First-principles data

La5Cd2Sn [I4/mcm], -1.2% biaxial strain in the (001) plane / HSE12s / volume: 32.8 Å³ per atom
Ba$_{2}$NbMoO$_{6}$ [Fm$\bar{3}$m, no. 225], 10 GPa / MACE-MPA-0 (machine-learned potential) (remark: not the ground state) / volume: 13.7 Å³ per atom
ZrNbC$_{2}$ [P$\bar{3}$m1, no. 164] / r²SCAN / volume: 12.1 Å³ per atom
Y3RhAgPdGa3 [P-6], +0.75% uniaxial strain along [11-20] / CHGNet 0.3.0 (machine-learned potential) / volume: 20.5 Å³ per atom
ZrPtS$_{4}$ [P2/m, no. 10], +0.5% strain applied along the [001] axis / rVV10 / volume: 21.2 Å³ per atom
khatyrkite (Al$_{2}$Cu), +2.4% biaxial strain parallel to (100) / SevenNet-0 (machine-learned potential) / volume: 14.9 Å³ per atom [experiment: unstrained Al2Cu (I4/mcm): volume 14.96 Å³/atom (diffraction)]
BaSr$_{2}$Li$_{4}$ [Immm, no. 71] / HISS (remark: doubtful: it relaxed to a cell whose proportions differ from the given one's by over 8%) / volume: 40.3 Å³ per atom
Hf$_{2}$Te [C2/m, no. 12], +3% biaxial strain parallel to (001) / r²SCAN / volume: 25.0 Å³ per atom
C$_{3}$H$_{3}$IN$_{2}$O$_{3}$ [P2$_{1}$/m, no. 11] / rVV10 / volume: 12.7 Å³ per atom
Pt2NiPdGe2 [P-4m2] / MACE-MPA-0 (machine-learned potential) / volume: 14.8 Å³ per atom
Hf$_{5}$MoC$_{4}$N$_{2}$ [C2/m, no. 12] / PET-OMat-S (machine-learned potential) / volume: 11.9 Å³ per atom
Nb$_{8}$Si [I4/mmm, no. 139] / r2SCAN+SOC / volume: 17.5 Å³ per atom
Nb$_{2}$CrSi$_{6}$ [C222, no. 21] / r²SCAN / volume: 13.7 Å³ per atom
NbMoSi$_{2}$C$_{4}$ [P3m1, no. 156], ordered P3m1 structure with 20% unlike-atom pairs / PBEsol / volume: 11.8 Å³ per atom
Ag$_{3}$BiSe$_{4}$ [Pc, no. 7] / MACE-MPA-0 (machine-learned potential) / volume: 29.3 Å³ per atom
MgLaLuO$_{4}$ [Aem2, no. 39], 4 GPa / r²SCAN / volume: 12.5 Å³ per atom
Cd4SSeTe2 [I-42m] / rVV10 / volume: 32.1 Å³ per atom
MgY$_{2}$Ni$_{4}$Ge$_{3}$ [P$\bar{4}$m2, no. 115] / PET-OMat-S (machine-learned potential) / volume: 16.4 Å³ per atom
RbH$_{2}$I [Pmmn, no. 59] / SCAN+rVV10 (remark: doubtful: it relaxed to a cell whose proportions differ from the given one's by over 8%) / volume: 26.9 Å³ per atom
In2STe2 [P2/m] / rev-vdW-DF2 / volume: 28.1 Å³ per atom
GeBi2Se4 [R-3m], +0.8% biaxial strain in the (0001) plane / PET-OMat-S (machine-learned potential) / volume: 26.6 Å³ per atom
InBi [P4/nmm, no. 129], +3% biaxial strain parallel to (100) / PBEsol / volume: 30.1 Å³ per atom [experiment: unstrained InBi (P4/nmm): volume 29.88 Å³/atom (diffraction)]
Ba$_{2}$SrSn$_{2}$O$_{7}$ [I4/mmm, no. 139], 15 GPa / r²SCAN / volume: 13.8 Å³ per atom
In$_{2}$GaAl$_{5}$N$_{8}$ [Cm, no. 8] / PBEsol / volume: 11.7 Å³ per atom
hcp Al, -0.8% strain applied along the [0001] axis / r2SCAN+D3(BJ) (remark: doubtful: the k-mesh, or the interpolation on it, may be too coarse) / volume: 15.5 Å³ per atom [experiment: unstrained Al (Fm-3m): volume 16.60 Å³/atom (diffraction)]
SnHgZn$_{2}$S$_{4}$ [I$\bar{4}$2m, no. 121], -1% biaxial strain parallel to (001) / PBEsol / volume: 23.4 Å³ per atom
SbSO [I4/mmm] / MACE-MPA-0 (machine-learned potential) / volume: 17.6 Å³ per atom
ordered GaTe$_{0.5}$Se$_{0.5}$ [P3m1, no. 156], ordered P3m1 structure with 0% unlike-atom pairs / r2SCAN+D3(BJ) / volume: 27.3 Å³ per atom
TiCo$_{7}$ [P$\bar{6}$m2, no. 187] / EAM (force field) / volume: 11.9 Å³ per atom
In [P6$_{3}$/mmc, no. 194] / PBEsol / volume: 25.6 Å³ per atom [experiment: In (I4/mmm): volume 26.14 Å³/atom (diffraction)]
YZnGa [P6$_{3}$/mmc, no. 194] / PET-OMAD-S (machine-learned potential) / volume: 19.5 Å³ per atom
MgPd5In2 [I4/mmm] / HSE06 / volume: 16.5 Å³ per atom